First-principles data

When ScIn₃Se₆ (P3m1) is calculated with r2SCAN+rVV10, the theoretical band gap is 0.83 eV.
We ran DFT (r2SCAN) on Nb₃N₄ (P3̄) and found that its formation energy from the elements is -1.17 eV atom⁻¹.
When MnFeAs (P6̄2m) (double counting: fixed, bands: r2scan, kelvin: 600) is calculated with r2SCAN+DMFT at 600 K with a fixed double counting, paramagnetic, the theoretical paramagnetic-phase band gap from dynamical mean-field theory is 0.0 eV, the largest long-lived local moment of the paramagnet along a single axis from dynamical mean-field theory is 3.40 μ_B and the largest DMFT instantaneous on-site magnetic moment (z component) is 3.59 μ_B.
We ran r2SCAN+U on NiSi2O5 (Pbam) and found that its net magnetization is 0.00 μB/atom.
We ran DFT (r2SCAN) on Nb₄Si (P4bm) and found that its cell volume per atom is 17.1 A^3/atom.
We ran DFT (r2SCAN) on NbSi (Cmcm) (treated as non-magnetic) and found that its theoretical density is 6.55 g/cc, its E_coh per atom is 6.16 eV atom⁻¹ and its total DOS at the Fermi energy is 0.512 per eV per atom.
When LuCo₄Ge₂ (P4₂/mnm) is calculated with DFT (r2SCAN), the net magnetization is 0.87 μB/atom.
When SnGeS₃ (P2₁/m) is calculated with rev-vdW-DF2, the net magnetization is 0.00 μB/atom.
When Sr3FeN3 (P21/c) is calculated with DFT (r2SCAN) (remark: the magnetic order is undecided), the net magnetization is 0.29 μB/atom.
When Y₆O₈(O₂) (C2/m) is calculated with r2SCANh, the formation energy from the elements is -3.59 eV atom⁻¹.
We ran DFT (r2SCAN) on W4MnSi2 (Cmmm) and found that its maximum local magnetic moment is 1.93 μ_B, its magnetisation μ0M is 0.00 T, its absolute DOS spin polarization at EF is 0.00 % and its energy change from FM to the most stable non-FM ordering is -39 meV per magnetic atom.
We ran r2SCAN+rVV10 on ZB indium(III) arsenide and found that its cell volume per atom is 28.1 A^3/atom. Experiment gives it a volume of 27.79 Å³/atom (diffraction).
When CuCdO₂ (P2/c) is calculated with r2SCAN+U, the theoretical density is 7.41 g/cc, the E_hull (compound itself excluded from the hull) is 12 meV atom⁻¹ and the total DOS at the Fermi energy is 0.03 per eV per atom.
When Tl₂PbIn₂Te₃ (I4cm) is calculated with r2SCAN+rVV10, the formation energy from the elements is -0.34 eV atom⁻¹.
When ZrMn3Sb8 (R-3) is calculated with DFT (r2SCAN), the cell volume per atom is 25.8 A^3/atom.
We ran r2SCAN+U on ZnMnO₂ (P3m1) and found that its theoretical density is 5.04 g/cc and its E_hull (compound itself excluded from the hull) is 17 meV atom⁻¹.
When Ca2Fe3IrGe4 (P1) is calculated with DFT (r2SCAN), the maximum local magnetic moment is 2.67 μ_B, the magnetisation μ0M is 0.00 T, the absolute DOS spin polarization at EF is 0.00 % and the energy change from FM to the most stable non-FM ordering is -44 meV per magnetic atom.
We ran r2SCAN+U on anatase-type ZrO2 (I41/amd) and found that its theoretical minimum vertical gap between the valence and conduction bands is 4.70 eV. As measured, ZrO2 (monoclinic, P21/c) has a smallest direct gap of 5.3 eV (electron energy loss spectroscopy).
We ran DFT (r2SCAN) on Zn₂GeO₃ (P2₁/c) and found that its theoretical density is 5.10 g/cc, its E_hull (compound itself excluded from the hull) is 50 meV atom⁻¹ and its E_coh per atom is 4.08 eV atom⁻¹.
When NiPd₄Au₆ (C2/m) is calculated with DFT (PBEsol), the K0 is 189 GPa.
When IrMo3Te5 (P-1) is calculated with r2SCAN+rVV10, the formation energy from the elements is -0.27 eV atom⁻¹.
When MgNb₂N₄ (P3) is calculated with DFT (r2SCAN), the cell volume per atom is 13.8 A^3/atom.
When NaFe₂Al₂H₁₂ (P4̄m2) is calculated with DFT (r2SCAN), the cell volume per atom is 8.9 A^3/atom.
When LaMg₂H₇ (P4₁2₁2) is calculated with r2SCANh, the cell volume per atom is 9.6 A^3/atom.
We ran DFT (r2SCAN) on Sr₆C (P1̄) and found that its theoretical density is 2.64 g/cc, its E_coh per atom is 2.68 eV atom⁻¹ and its total DOS at the Fermi energy is 0.50 per eV per atom.
When HfTa₂Sn₃ (P6/mmm) is calculated with DFT (r2SCAN), the formation energy from the elements is -0.04 eV atom⁻¹.
When a (001) slab of ordered Rb₀.₇₅K₀.₂₅BF₄ (Pm) is calculated with DFT (r2SCAN), the surface energy σ is 0.15 J/m^2.
When Be3N2 (Cmc21) is calculated with DFT (r2SCAN), the net magnetization is 0.00 μB/atom.
When PAt3O4 (P-1) is calculated with r2SCAN+rVV10, the theoretical density is 6.47 g/cc and the E_hull (compound itself excluded from the hull) is -80 meV atom⁻¹.
When ScRu3Au (P1) is calculated with the learned potential PET-MAD, at its own relaxed structure and not DFT's, the equilibrium volume predicted by a machine-learned interatomic potential is 15.67 A^3/atom, the formation energy from a machine learning potential at its own optimized geometries is -0.305 eV atom⁻¹ and the formation energy with respect to competing phases, with relaxations and energies from the same ML interatomic potential is 92 meV atom⁻¹.
When MgSiO2(CO3) (P1) is calculated with r2SCAN+rVV10, the cell volume per atom is 10.9 A^3/atom.
We ran DFT (r2SCAN) on Ca4MgAgSi2 (I4/mcm) and found that its G-modulus is 23.5 GPa and its Young's modulus of elasticity is 60.5 GPa.